Calculated properties

1. Sc2InAlO6 [R3]: r2SCANh calculated band-gap energy 5.32 eV
2. In$_2$AlAs$_3$ [Pm, no. 6], -1.2% axial strain in the [100] direction: PBEsol (remark: doubtful: the gap is so narrow that the bands may be inverted) m$_h$* (harmonic average over directions) 0.069 m₀
3. NiAs-type aluminum phosphide [P6$_3$/mmc, no. 194], ε$_{biax}$ = +1% in the (0001) plane: PBE lowest optical-branch frequency at the BZ center (negative for an imaginary mode) 175.8 cm⁻¹
4. CoNiGe$_2$ [Pmc2$_1$, no. 26], uniaxially strained by +1% along [010], zero transverse strain: LDA electronic density of states near the Fermi level (within about 0.2 eV) 0.340 states/eV per atom, strain energy 0.933 meV atom⁻¹, σ (uniaxial, tension positive) 2.317 GPa
5. alpha-silicon nitride, uniaxially strained by -1.5% along [0001], zero transverse strain: PBEsol (remark: doubtful) m$_h$* (harmonic average over directions) 1.314 m₀
6. Sn$_2$SSe$_3$ [P2/m, no. 10], ε$_{biax}$ = +2.4% in the (001) plane: HSE06@PBE (remark: doubtful) calculated min. direct gap 1.047 eV
7. L10 NiFe, ε$_{biax}$ = +3% in the (100) plane: BLYP net magnetic moment μ 1.69 μB per atom; vs lab value: unstrained Fe0.5Ni0.5 (alloy, Fm-3m): saturation moment per atom 1.56 μB (single crystal, 300 K, disordered, volume magnetization)
8. Gd$_3$Ni$_{13}$C$_2$ [P6/mmm, no. 191]: PBE+U largest local magnetic moment (spin contribution) 6.930 μ_B
9. ZnOsAs$_2$ [R3m, no. 160]: PBE (remark: doubtful: it includes the strain energy of another functional's geometry) E$_f$ 0.36 eV atom⁻¹
10. Cd$_5$Ga$_3$ [Pmmm, no. 47], ε$_{biax}$ = +2% in the (010) plane: PET-MAD-S 1.6 (machine-learned potential) mean atomic volume 20.8 Å³/atom
11. CeRhIn$_5$ [P4/mmm, no. 123], ε$_{biax}$ = -2.4% in the (001) plane: MACE-MPA-0 (machine-learned potential) mean atomic volume 23.3 Å³/atom
12. Sr$_2$MnO$_4$ [I4/mmm, no. 139], under +3.38% shear between [100] and [001]: LDA (remark: doubtful) average electron effective mass 0.39 m₀
13. In$_3$Ga$_2$As$_5$ [R3m, no. 160]: LDA E$_f$ -0.23 eV atom⁻¹
14. SiO$_2$ (silica) [Imma, no. 74], ε$_{biax}$ = +1.6% in the (100) plane: PBE (remark: doubtful) m$_h$* (harmonic average over directions) 1.919 m₀
15. Sn$_2$SiGeO$_8$ [Pmmm, no. 47], ε$_{biax}$ = +1% in the (001) plane: HSE06@PBE calculated min. direct gap 2.723 eV
16. wurtzite aluminum nitride: LDA θ$_D$ from elastic constants 942.0 K; vs lab value: Debye temperature 950 K
17. hcp palladium, at p = 4.5 GPa: SevenNet-l3i5 (machine-learned potential) mean atomic volume 15.1 Å³/atom; vs lab value: Pd (Fm-3m) at ambient pressure: volume 14.71 Å³/atom (diffraction)
18. Al$_2$PAs [Cc, no. 9]: PBE (remark: doubtful: it includes the strain energy of another functional's geometry) E$_f$ -0.55 eV atom⁻¹
19. Li$_5$Cl$_4$Br [I4/mmm, no. 139], at p = 16 GPa: PBE+D3(BJ) mean atomic volume 13.0 Å³/atom
20. Au$_2$Cu$_2$In$_3$Sn [Pmm2, no. 25]: PBE mean atomic volume 20.3 Å³/atom
21. Nb$_2$CN [P$\bar{3}$m1, no. 164], ε$_{biax}$ = +1% in the (0001) plane: PBEsol calculated band-gap energy 0.00 eV
22. silicon-I: GW (G₀W₀@PBE) calculated band-gap energy 1.15 eV; vs lab value: band gap 1.11 eV (300 K)
23. CaSnZr$_2$O$_6$ [P4/mmm, no. 123], at p = 4 GPa: PET-OMAD-S (machine-learned potential) mean atomic volume 13.6 Å³/atom
24. Rb$_2$TaNbO$_6$ [P4/mmm, no. 123], constrained to the K$_2$TaNbO$_6$ lattice: LDA average nearest-neighbour interatomic distance 2.139 Å, mean bond length between the Rb site and its 12 nearest neighbours 2.795 Å